## Mg₂ZnCdTe₄ (P4̄m2), 2/2 SL
DFT-PBEsol results
mean electron effective mass: 0.12 electron masses

## PtTe, 2D form, bilayer, 180° twist, Te on top of Te
DFT (r2SCAN) results
theoretical band gap: 0.00 eV

## Sr₂TaSnO₆ (P4/mmm)
MACE-MPA-0 (machine-learned potential) results
shear modulus (Hill average): 68.98 GPa
Young's modulus (Hill average): 165.9 GPa
elastic constant C11: 235.4 GPa
elastic constant C12: 40.11 GPa
elastic constant C13: 28.44 GPa
elastic constant C33: 179.8 GPa

## InSe, 2D form, two monolayers stacked with a 180° twist, selenium above indium
hybrid DFT (HSE06) results
theoretical smallest direct gap: 1.885 eV

## VCrS₄ (I4̄), 1/1 SL
TPSS results
remark: doubtful: the average over energy may be far from the value at the Fermi level itself, and can even change the other way
density of states within about 0.4 eV of the Fermi level: 0.368 states/eV per atom
spin polarisation near the Fermi level: 97.24 %

## ordered CoGe₀.₅Si₀.₅ (P2₁/m)
DFT-PBE results
theoretical band gap: 0.00 eV

## Pt₂NiPdSi₄ (Pm), 2/2 SL
DFT-PBE results
volume: 14.5 Å³ per atom

## WS₂, 2D form, 2L, parallel, top-layer S over bottom-layer W
PBE+D3(BJ) results
remark: doubtful
electron affinity: 3.88 eV

## ordered InSe₀.₅S₀.₅, 2D form, 2L, parallel, top-layer Se over bottom-layer S
r2SCAN+D4 results
remark: doubtful
electron affinity: 4.64 eV

## ZnHg₂STe₂ (P3m1)
PET-MAD-S 1.6 (machine-learned potential) results
bulk modulus: 45 GPa

## CoCl₂, 2D form
DFT (LDA) results
largest spin moment on one atom: 2.405 μB

## HfZrSO (P6̄m2), 2/2 SL
optB88-vdW results
formation energy: -2.08 eV per atom

## Ga2AlInSb4 (Pmm2), 1 + 1 superlattice
DFT-PBE results
mean distance from In to its 4 nearest neighbours: 2.841 Å

## zinc-blende GaP (F4̄3m)
WC results
bulk modulus: 85 GPa
measured: bulk modulus = 89.3 GPa

## Y₂Te₂Se, 2D form
hybrid DFT (HSE06) results
ionization potential: 6.25 eV

## ordered In₀.₅Ga₀.₅S, 2D form, 2L, parallel, top-layer S over bottom-layer In
PBE+D3(BJ) results
remark: doubtful
ionization potential: 6.32 eV

## Sb2SeTe2, sheet, two layers, turned 180°, Se over Te
DFT (LDA) results
remark: doubtful
electron affinity: 4.37 eV

## cubic AlAs
DFT-PBE results
volume: 23.5 Å³ per atom
measured: volume = 22.67 Å³/atom (diffraction)

## Ti₂AlBi (Pmma)
SCAN results
remark: doubtful: it includes the strain energy of another functional's geometry
formation energy: -0.16 eV per atom

## 2H-AlN
GW (G₀W₀@PBE) results
theoretical band gap: 5.78 eV
measured: band gap = 6.2 eV (wurtzite, 298 K)

## ZrS2, sheet, two layers, parallel, S over a deeper S
HSEsol results
ionization potential: 6.95 eV

## SnSe₂, 2D form, 2L, parallel, top-layer Se over bottom-layer Sn
r2SCAN+D3(BJ) results
electron affinity: 5.43 eV

## ZrNbHfCN₂ (Pmmn), 2/2 SL
DFT-PBE results
formation energy: -1.31 eV per atom

## Na₆ZnAlSn (C2/m), 2/2 SL
SevenNet-l3i5 (machine-learned potential) results
volume: 28.4 Å³ per atom

## Ti₄CN (I4̄m2)
DFT (LDA) results
formation energy: -1.13 eV per atom

## PdFe₂ (I4/mmm)
MACE-MPA-0 (machine-learned potential) results
elastic Debye temperature: 333.6 K

## In2PSb (P-4m2)
DFT (r2SCAN) results
formation energy: -0.25 eV per atom

## PbSe, 2D form, 2L, parallel, top-layer Pb over bottom-layer Se
GLLB-SC results
theoretical band gap: 1.00 eV

## AgTaO3 (Pm-3m)
DFT-PBEsol results
volume: 12.4 Å³ per atom
measured: AgTaO3 (R3c): volume = 12.10 Å³/atom (diffraction)

## TaS₂, 2D form
DFT-PBE results
work function: 5.89 eV

## InGaAsP (Pmm2), 3 + 3 superlattice
DFT-PBE results
theoretical band gap: 0.16 eV

## Sc₂SeTe₂, 2D form, two monolayers stacked with a 180° twist, tellurium above selenium
DFT (LDA) results
remark: doubtful
ionization potential: 5.63 eV